Calculated properties

| formula | space group | system | theory | remark | result | observed |
|---|---|---|---|---|---|---|
| Th₂N₂S (11-20) surface | P-3m1, No. 164 | 4.0 Å slab | r2SCAN | - | electron affinity 2.15 eV | - |
| CuCd₂GaS₄ | Cm, No. 8 | zinc substituting for gallium, 1 out of 4 | r2SCAN+rVV10 | doubtful: it includes the strain energy of another functional's geometry | substitution energy 0.13 eV | - |
| Ba₂Bi | I4/mmm, No. 139 | - | r2SCAN-L | - | density of states within about 0.4 eV of the Fermi level 0.553 states/eV per atom | - |
| scheelite-type YVO₄ | - | - | AM05 | - | theoretical widest gap near the Fermi level 2.793 eV; theoretical gap between filled and empty levels 2.793 eV | YVO4 (zircon, I41/amd): band gap = 3.8 eV (single crystal, optical absorption and reflectance) |
| Zn12In | C2/m | neutral Zn vacancy (site 3 of 3), 26-atom cell, In-rich | HSE06 | doubtful: it includes the strain energy of another functional's geometry | defect formation energy 0.12 eV | - |
| SrMg₂O₃ (100) surface | Immm, No. 71 | 6.7 Å slab | r2SCAN+D3(BJ)-ATM | - | surface energy 1.60 J/m² | - |
| Ge₆SSe₃Te₂ | P3m1, No. 156 | - | PBEsol | - | theoretical widest gap near the Fermi level 0.315 eV; theoretical gap between filled and empty levels 0.315 eV | - |
| Hf₂VSnS₈ | P2/m, No. 10 | sheet, 1 layer thick | r2SCAN | - | net moment 0.08 μB per atom | - |